In the lab, BN (hexagonal (layered), P63/mmc) shows a smallest direct gap of 6.42 eV (film, 300 K, photocurrent excitation spectroscopy). With PBE0, we obtain for h-BN [P63/mmc] a theoretical minimum direct band gap of 5.559 eV.
Calculations on tellurium trioxide [R-3c, no. 167] (-1.5% biaxial strain parallel to (0001)) with r²SCAN yield a theoretical minimum direct band gap of 1.842 eV.
With PBE, we obtain for TaNbO5 [P21/m] (+3% biaxial strain in the (001) plane) a theoretical minimum direct band gap of 1.794 eV.
With PBEsol+D3, we obtain for Hg2ClI [I4mm] (+2% uniaxial strain along [110]) a theoretical minimum direct band gap of 2.542 eV.
Calculations on CsCuO2 [Cmcm, no. 63] (-0.75% biaxial strain parallel to (001)) with TPSS yield a theoretical minimum direct band gap of 1.358 eV.
With PBE0@PBE, we obtain for CsAgO [Cmcm] (on the lattice of CsAuO) a theoretical minimum direct band gap of 3.599 eV.
With PBE+D2, we obtain for Zn6S3SeTe2 [Pmm2, no. 25] a theoretical minimum direct band gap of 1.188 eV.
With PBE, we obtain for rock-salt magnesium sulfide [Fm-3m, no. 225] (-1% biaxial strain parallel to (001)) a theoretical minimum direct band gap of 3.844 eV.
With r²SCAN, we obtain for SnSi7C8 [P3m1] a theoretical minimum direct band gap of 2.680 eV.
With HSE06@PBE, we obtain for ordered Sn0.5Ge0.5O [Cm, no. 8] a theoretical minimum direct band gap of 2.694 eV.
Calculations on SiGe [R3m] with HSE06 yield a theoretical minimum direct band gap of 1.376 eV.
Calculations on CuAu-ordered Ga0.5Al0.5As (-1% uniaxial strain parallel to [001]) with GW (G0W0@PBE) yield a theoretical minimum direct band gap of 1.861 eV.
With HSE06@PBE, we obtain for MgGeO2 [P4mm, no. 99] a theoretical minimum direct band gap of 2.494 eV.
With PBEsol, we obtain for ordered Ge0.25Si0.75 [Pmm2, no. 25] (at 4 GPa) a theoretical minimum direct band gap of 0.418 eV.
Calculations on HgAsNI2 [Amm2, no. 38] (constrained to the HgPNI2 lattice) with r²SCAN yield a theoretical minimum direct band gap of 1.484 eV.
Calculations on Hf2N2S [P63/mmc] with LDA yield a theoretical minimum direct band gap of 1.857 eV.
In the lab, GeSe (Pnma) shows a smallest direct gap of 1.15 eV (single crystal, room-temperature absorption). With HSE06, we obtain for rock-salt GeSe [Fm-3m] a theoretical minimum direct band gap of 0.159 eV.
Measurements on Sb2Se3 (Pnma) find a smallest direct gap of 1.17 eV (orthorhombic, 298 K). Calculations on Sb2Se3 [Pnma] with LDA yield a theoretical minimum direct band gap of 0.748 eV.
Calculations on K2AgGaF6 [Fm-3m, no. 225] (constrained to the K2AgInF6 lattice) with HSE06@PBE yield a theoretical minimum direct band gap of 4.336 eV.
Calculations on ScBi2SbTe6 [R3m, no. 160] (-1.2% biaxial strain parallel to (0001)) with PBE+D3(BJ) yield a theoretical minimum direct band gap of 0.528 eV.
With HSE06, we obtain for ScPbAsBr2 [P-6m2, no. 187] a theoretical minimum direct band gap of 1.704 eV.
With PBE0@PBE, we obtain for a 2D slab of ordered Hf0.5Zr0.5S2 (biaxially strained in plane by +1.5%) a theoretical minimum direct band gap of 3.112 eV.
With PBE0, we obtain for LiBiV4O12 [P-1, no. 2] (at 5 GPa) a theoretical minimum direct band gap of 3.165 eV.
With HSE06, we obtain for Ta3VO10 [Pm, no. 6] (at 3 GPa) a theoretical minimum direct band gap of 2.774 eV.